We ran PET-OMAD-S (machine-learned potential) on In2Al7Ni6 (R3) (-1.2% [1-100] uniaxial strain) and found that its average volume per atom is 14.2 Å³/atom.
When Si2GeN4 (P2_1/m) is calculated with MACE-MPA-0 (machine-learned potential), the average volume per atom is 11.2 Å³/atom.
When LiCl (P6_3mc) is calculated with WC, the average volume per atom is 20.6 Å³/atom. In experiments on LiCl (Fm-3m), the volume is 17.00 Å³/atom (diffraction).
When NiRu3GeSi3 (Pm) is calculated with PW91, the average volume per atom is 13.9 Å³/atom.
When Ni3Fe (R-3m) is calculated with DFT (PBEsol), the average volume per atom is 10.6 Å³/atom. Measurements on Ni3Fe (Pm-3m) find a volume of 11.14 Å³/atom (diffraction).
When AgRhBaAs2 (I-4m2) ((001)-plane biaxial strain: +3%) is calculated with DFT (PBE), the average volume per atom is 23.0 Å³/atom.
We ran DFT-LDA on RuAl2 (I4/mmm) (at 15 GPa) and found that its average volume per atom is 12.5 Å³/atom.
We ran DFT (PBE) on Cd2SiO4 (Pbam) and found that its average volume per atom is 11.2 Å³/atom.
When 4H-SiC ((0001)-plane biaxial strain: +4.5%) is calculated with GFN1-xTB (tight binding), the average volume per atom is 12.2 Å³/atom. In experiments on unstrained SiC (27-layer polytype, R3m), the volume is 10.34 Å³/atom (diffraction).
When ordered Ga0.5Al0.5N (Pmn2_1) is calculated with DFT (PBE), the average volume per atom is 11.2 Å³/atom.
We ran DFT (PBEsol) on body-centered cubic K and found that its average volume per atom is 70.9 Å³/atom. Measurements on it find a volume of 72.23 Å³/atom (78 K, diffraction).
When AlBNP (P3m1) (-2% biaxial strain in the (0001) plane) is calculated with DFT (PBE), the average volume per atom is 11.2 Å³/atom.
We ran DFT (PBEsol) on GeSc2Se2Te2 (I-4m2) and found that its average volume per atom is 25.5 Å³/atom.
We ran DFT (PBEsol) on Ge2Sb2Se2Te3 (Cm) (-1.2% biaxial strain in the (001) plane) and found that its average volume per atom is 27.5 Å³/atom.
When ordered Na0.5Li0.5LaHf2O6 (P1) is calculated with r2SCAN meta-GGA, the average volume per atom is 13.0 Å³/atom.
When FeRu (Cmmm) is calculated with PET-OMat-S (machine-learned potential), the average volume per atom is 13.2 Å³/atom.